DFT results

When Zr₂TiSe₃H₃I₃ (#8) is calculated with MS-B86bl (remark: doubtful: it includes the strain energy of another functional's geometry), the ΔHf is -0.84 eV/atom. When Cd₂HgSeTe₂ (#44) is calculated with PBEsol, the ΔHf is -0.32 eV/atom. We ran LDA on TaNb₂S₆ (#8) and found that its ΔHf is -1.34 eV/atom. We ran PBEsol on CuAl₂S₃Br (#8) and found that its ΔHf is -0.95 eV/atom. We ran RPA@r²SCAN on LaY₂In₃ (#123) (remark: doubtful: it includes the strain energy of another functional's geometry) and found that its ΔHf is -0.56 eV/atom. When ordered Hf₀.₂₅Zr₀.₇₅C (#221) is calculated with PET-OMat-S (machine-learned potential), the ΔHf is -0.94 eV/atom. When Ga₃AlN₂SbP (#8) is calculated with r2SCAN, the ΔHf is -0.18 eV/atom. When Ir2CrGaO8 (Immm) is calculated with PBEsol, the ΔHf is -1.34 eV/atom. We ran PBEsol on Ca₂Cu₄Se₃S (#8) and found that its ΔHf is -0.87 eV/atom. We ran r²SCAN+D3(BJ) on ScZrLiZn (#99) and found that its ΔHf is -0.04 eV/atom. We ran AM05 on HfNbFe (#74) (remark: doubtful: it includes the strain energy of another functional's geometry) and found that its ΔHf is -0.17 eV/atom. We ran WC on Sr₂AgO₂Br (#166) (remark: doubtful: it includes the strain energy of another functional's geometry) and found that its ΔHf is -2.17 eV/atom. When Cs₂K₂OCl₂ (#139) is calculated with SevenNet-l3i5 (machine-learned potential), the ΔHf is -1.61 eV/atom. We ran r²SCAN+rVV10 on MgNb2Rh3 (P4/mmm) and found that its ΔHf is -0.47 eV/atom. When NiCu₂Pt (#123) is calculated with TM (remark: doubtful: it includes the strain energy of another functional's geometry), the ΔHf is -0.06 eV/atom. We ran PET-OMAD-S (machine-learned potential) on In2Ga2P3Bi (R3m) and found that its ΔHf is -0.13 eV/atom. When RbY₂CsS₄ (#187) is calculated with PBEsol+SOC, the ΔHf is -1.92 eV/atom. When Ba2RuBO6 (Fm-3m) is calculated with LDA (remark: not the ground state; doubtful: it includes the strain energy of another functional's geometry), the ΔHf is -1.95 eV/atom. We ran r²SCAN+D4 on Be₄S₃O (#215) and found that its ΔHf is -1.54 eV/atom. We ran r²SCAN+rVV10 on Cd₃BeS₃Te (#160) and found that its ΔHf is -0.76 eV/atom. When BaLaHf₂O₆ (#123) is calculated with PBEsol, the ΔHf is -3.31 eV/atom. When CaLaNi₂As₂ (#164) is calculated with optB86b-vdW (remark: doubtful: it includes the strain energy of another functional's geometry), the ΔHf is -0.98 eV/atom. When Ga₂Si₂O₇ (#12) is calculated with HSE06, the ΔHf is -2.42 eV/atom. We ran MACE-MPA-0 (machine-learned potential) on Lu₂TeH₄ (#166) and found that its ΔHf is -0.82 eV/atom. We ran PET-OMat-S (machine-learned potential) on Sn₂Cd₃SSe₄ (#160) and found that its ΔHf is -0.46 eV/atom. We ran PBEsol on LiAg₃Sr₄As₄ (#121) and found that its ΔHf is -0.82 eV/atom. When W₂TaMo₃ (#99) is calculated with TM, the ΔHf is -0.08 eV/atom. We ran MACE-MPA-0 (machine-learned potential) on ZrIn2 (Fddd) and found that its ΔHf is -0.15 eV/atom. Experimentally, ZrIn2 (I41/amd) has a formation enthalpy of -114.6 kJ/mol (298 K, drop solution calorimetry in liquid aluminium). When Zn3SSeTe (Imm2) is calculated with PBEsol, the ΔHf is -0.59 eV/atom. We ran mBEEF on SrMgGa2 (Fm-3m) and found that its ΔHf is -0.23 eV/atom. We ran LDA on VPtTe₄ (#164) and found that its ΔHf is -0.33 eV/atom. When LiCrO₂ (#63) is calculated with PBEsol, the ΔHf is -2.07 eV/atom.